OsC₂ (#59)
functional: r2SCAN
remark: doubtful
volume: 11.2 Å³/atom

HgZn2O3 (R3), +1.2% biaxial strain in the (0001) plane
functional: SevenNet-0+D3(BJ) (machine-learned potential)
volume: 14.1 Å³/atom

Ti2V2Mn2FeCo (P4mm), -1% uniaxial strain along [001]
functional: PBEsol
volume: 11.9 Å³/atom

ZrSi5C6 (P3m1)
functional: GFN1-xTB (tight binding)
volume: 12.2 Å³/atom

CaAl₂Si₂ (#164)
functional: PBE
volume: 21.2 Å³/atom
experimental value: volume 21.11 Å³/atom (diffraction)

TaW2MoS8 (Pmm2), -3% uniaxial strain along [100]
functional: LDA
volume: 16.7 Å³/atom

CdHg₄SeTe₄ (#166)
functional: MACE-MPA-0 (machine-learned potential)
volume: 28.5 Å³/atom

B20 CoSi (P213), +2.4% biaxial strain in the (111) plane
functional: GFN1-xTB (tight binding)
volume: 11.7 Å³/atom

Zr2Ag (I4/mmm)
functional: MEAM (force field)
volume: 21.2 Å³/atom
experimental value: volume 21.08 Å³/atom (diffraction)

GaAlPSb (P3m1)
functional: MS2
volume: 24.7 Å³/atom

ZrTaSi₂ (#65)
functional: PET-MAD-S 1.6 (machine-learned potential)
volume: 17.0 Å³/atom

NbZrN₂ (#187)
functional: PBE
volume: 11.4 Å³/atom